First-principles data

With mBJ, we obtain for ordered PbS0.5Se0.5 in C2/m, monoclinic a computed lowest direct band-gap energy E_dir of 1.086 eV. In the lab, PbS0.5Se0.5 (alloy, Fm-3m) shows a band gap of 0.33 eV (300 K). With SCAN, we obtain for ZrNbWC3 in P3m1 (remark: doubtful: it includes the strain energy of another functional's geometry) a formation energy of -0.49 eV atom⁻¹. With PBE+D4, we obtain for InBP2 in P-4m2, tetragonal ((001)-plane biaxial strain: +3%, cell clamped out of plane) (remark: without LO-TO splitting) a maximum zone-center phonon frequency (no LO-TO splitting) of 608 1/cm. Calculations on Pd3Co4Fe7 in P4/mmm, tetragonal with PET-OMat-S (machine-learned potential) yield a volume per atom of 12.5 Å³ per atom.